Simulation summary

r²SCAN-L gives a tellurium-on-phosphorus substitution in hexagonal HfTiAsP (P63mc) (sublattice concentration 1/8) a ΔE_sub of 2.27 eV.

r²SCAN+D3(BJ)-ATM predicts that a neutral zirconium vacancy (6-fold site) in rhombohedral Zr2Mo2C3 (R3m) (28-atom supercell, elemental reference states) has a defect formation energy of 4.74 eV.

When IrSbS (Pca21) is measured, the volume is 18.23 Å³/atom (diffraction). HSE06 gives orthorhombic IrSbS (Pca21) a mean atomic volume of 18.3 Å^3/atom.

r²SCAN+SOC gives orthorhombic Ti2TaSi6 (C222) a near-Fermi-level density of states (DOS, window half-width ≈ 0.4 eV) of 0.293 states/eV per atom.